{"formula": "BaTeI", "sg": "Immm, #71", "case": "(010) facet, slab thickness = 16.2 Å", "xc": "HSE06", "calculated VBM–CBM gap [eV]": 1.91}
{"formula": "CaCu2As2", "sg": "P-3m1", "xc": "PBEsol", "calculated VBM–CBM gap [eV]": 0.00}
{"formula": "BaZrO3", "sg": "R-3c, #167", "case": "(11-20) facet, slab thickness = 8.9 Å", "lab value": "bulk BaZrO3 (perovskite, Pm-3m): band gap = 5.0 eV (powder, optical spectroscopy)", "xc": "HISS", "calculated VBM–CBM gap [eV]": 5.70}
{"formula": "V4Rh", "sg": "C2/m, #12", "case": "(010) facet, slab thickness = 6.2 Å", "xc": "HSE06", "calculated VBM–CBM gap [eV]": 0.00}
{"formula": "SrPdAuSi2", "sg": "I-4m2", "case": "(100) surface, 8.7 Å film", "xc": "HISS", "calculated VBM–CBM gap [eV]": 0.00}
{"formula": "ZrTi2Ni9", "sg": "R-3m, #166", "xc": "r²SCAN+SOC", "calculated VBM–CBM gap [eV]": 0.00}
{"formula": "V5W2Cr", "sg": "I4/mmm", "case": "(100) surface, 4.2 Å film", "xc": "HISS", "calculated VBM–CBM gap [eV]": 0.00}
{"formula": "ordered GaSe0.5S0.5", "sg": "Pm, #6", "xc": "HSE12s", "calculated VBM–CBM gap [eV]": 2.07}
{"formula": "LaRhPF", "sg": "P4/nmm, #129", "case": "(101) facet, slab thickness = 10.7 Å", "xc": "r2SCAN", "calculated VBM–CBM gap [eV]": 0.00}
{"formula": "Mn5Rh", "sg": "P-62m, #189", "xc": "OFR2", "calculated VBM–CBM gap [eV]": 0.00}
{"formula": "Ga3Al2As2Sb3", "sg": "I-4m2, #119", "xc": "HSE06", "calculated VBM–CBM gap [eV]": 0.95}
{"formula": "MgPb6S7", "sg": "C2/m", "xc": "HSEsol", "calculated VBM–CBM gap [eV]": 1.17}
{"formula": "Ca3Mg6SbP2As3", "sg": "P31m, #157", "xc": "GLLB-SC", "calculated VBM–CBM gap [eV]": 2.55}
{"formula": "Au5Cu4Ge", "sg": "P4/mmm", "case": "(101) surface, 6.1 Å film", "xc": "r2SCAN", "calculated VBM–CBM gap [eV]": 0.00}
{"formula": "Y3Ag2Ga", "sg": "P4/mmm, #123", "xc": "optB88-vdW", "calculated VBM–CBM gap [eV]": 0.00}
{"formula": "VAgAl2", "sg": "P4/mmm, #123", "xc": "HSE06", "calculated VBM–CBM gap [eV]": 0.00}
{"formula": "Al5P2Sb3", "sg": "Imm2", "xc": "HSE12s", "calculated VBM–CBM gap [eV]": 1.26}
{"formula": "CoAlCl6", "sg": "C2", "xc": "evGW0@r²SCAN", "calculated VBM–CBM gap [eV]": 4.12}
{"formula": "LaScVAsO8", "sg": "I-4m2", "xc": "LDA", "calculated VBM–CBM gap [eV]": 3.16}
{"formula": "Rb2PdH4", "sg": "P42/mnm, #136", "xc": "HSE06", "calculated VBM–CBM gap [eV]": 4.33}
{"formula": "BeCd2SeTe2", "sg": "Imm2, #44", "xc": "HSEsol", "calculated VBM–CBM gap [eV]": 1.60}
{"formula": "Hf4TiZn5", "sg": "P4/mmm", "xc": "LDA", "calculated VBM–CBM gap [eV]": 0.00}
{"formula": "Zr3Ir2PdAl3", "case": "(10-10) slab, about 12 Å thick, orientation given in the ordered crystal's axes, with titanium in place of the outermost zirconium", "xc": "HSE06", "calculated VBM–CBM gap [eV]": 0.00}
{"formula": "MgZn2S2Te", "sg": "Imm2, #44", "case": "(100) facet, slab thickness = 8.0 Å", "xc": "HISS", "calculated VBM–CBM gap [eV]": 3.03}